{"compound": "Ba2Ag2HfSe5", "space_group": "C2/m, no. 12", "system": "(1 0 0) face, slab: large", "method": "the study of adsorption in HSE06 (starting from r2SCAN+rVV10's structures)", "adsorption energy of CO by HSE06 [eV]": -0.16}
{"compound": "BeSnAsP", "space_group": "Cc", "system": "(20-1) surface", "method": "r2SCAN+rVV10", "surface energy [J/m2]": 1.06}
{"compound": "BaCu9Sn4", "space_group": "I4/mcm", "system": "(101) surface", "method": "r²SCAN", "surface energy [J/m2]": 1.10}
{"compound": "Ti2MoGe6", "space_group": "C222, no. 21", "method": "r²SCAN", "magnetic moment [μB/atom]": 0.00}
{"compound": "LaTiN2", "space_group": "Pmmn, no. 59", "system": "neutral missing N atom (v(N))", "method": "r²SCAN", "change of the net moment by a vacancy [μB]": 0.00}
{"compound": "Mg5In2", "space_group": "Ibam, no. 72", "method": "r²SCAN", "bulk modulus [GPa]": 45}
{"compound": "BaCaAg3", "space_group": "Cmcm, no. 63", "method": "r2SCAN+rVV10", "shear modulus [GPa]": 16, "Young's modulus [GPa]": 43}
{"compound": "MgNb2O4", "space_group": "Pbcm, no. 57", "method": "HSE06", "calculated least direct gap [eV]": 2.37, "calculated band gap with spin-orbit coupling [eV]": 2.03, "density [g/cm³]": 5.79, "energy above competing phases [meV/atom]": 32}
{"compound": "Pr4ZnSi3", "space_group": "Pmm2", "method": "r²SCAN", "remark": "4f moments left out; the magnetic order is undecided", "largest atomic moment [μB]": 0.23, "magnetisation [T]": 0.09, "size of the spin polarisation at Fermi level [%]": 5, "lead of parallel spins over the best other order [meV per magnetic atom]": 3}
{"compound": "Cd15Be8PdO24", "space_group": "P1, no. 1", "system": "(-1 1 1) face", "method": "r²SCAN", "surface energy [J/m2]": 0.94}
{"compound": "MnPd5", "space_group": "Cmmm", "method": "r²SCAN", "formation energy [eV/atom]": -0.26}
{"compound": "GdNi2", "space_group": "Fd-3m, no. 227", "method": "BEEF-vdW", "remark": "the magnetic order is undecided", "largest atomic moment [μB]": 6.95, "magnetisation [T]": 0.00, "size of the spin polarisation at Fermi level [%]": 0.00, "lead of parallel spins over the best other order [meV per magnetic atom]": -3, "expt.": "saturation magnetisation 1.696 T (MgCu2 type, 0 K)"}
{"compound": "Na2UTe2O10", "space_group": "C2/m, no. 12", "method": "r2SCAN+rVV10", "density [g/cm³]": 5.70, "energy above competing phases [meV/atom]": 5, "cohesive energy [eV/atom]": 4.73}
{"compound": "Hg2SiO4", "space_group": "Pbcn, no. 60", "method": "r2SCAN+D4", "static dielectric constant": 7.3}
{"compound": "LaMnO3", "space_group": "Pnma, no. 62", "method": "r²SCAN", "formation energy [eV/atom]": -3.01, "expt.": "formation enthalpy -1425 kJ/mol (298.15 K, experimental standard enthalpy)"}
{"compound": "CaZrSi2O7", "space_group": "C2", "method": "HSEsol", "calculated band gap [eV]": 6.65}